Calculations on Cu2MoO5 (space group C2/m) with r2SCAN+U yield a bulk modulus of 64 GPa.
Calculations on AlSiCN (space group P3m1) with DFT (r2SCAN) yield a bulk modulus of 217 GPa.
With DFT (r2SCAN), we obtain for KMgBO3 (space group P213) a bulk modulus of 62 GPa.
With DFT (r2SCAN), we obtain for PtCrO4 (space group Cmmm) a bulk modulus of 252 GPa.
With r2SCAN+rVV10, we obtain for α-ScO(OH) a bulk modulus of 113 GPa. In experiments on ScO(OH) (Pnma), the bulk modulus is 101 GPa (powder, in situ X-ray diffraction to 4.12 GPa).
Calculations on Mo3Si4 (space group I4/mmm) with DFT (r2SCAN) yield a bulk modulus of 221 GPa.
With r2SCAN+rVV10, we obtain for ordered MgTe0.75Se0.25 (space group P-4m2) a bulk modulus of 41 GPa.
With r2SCAN+U, we obtain for 3R-CuFeO2 a bulk modulus of 159 GPa. Measurements on CuFeO2 (R-3m) find a bulk modulus of 148 GPa (powder, high-pressure X-ray diffraction).
Calculations on MnPt2 (space group I41/amd) with DFT (r2SCAN) yield a bulk modulus of 206 GPa.
With r2SCAN+rVV10, we obtain for La2SnS5 (space group Pbam) a bulk modulus of 82 GPa.
With DFT-PBEsol, we obtain for MAX-phase Mo2GaC a bulk modulus of 208 GPa.
Calculations on ZnSeO4 (space group F-43m) with DFT (r2SCAN) yield a bulk modulus of 70 GPa.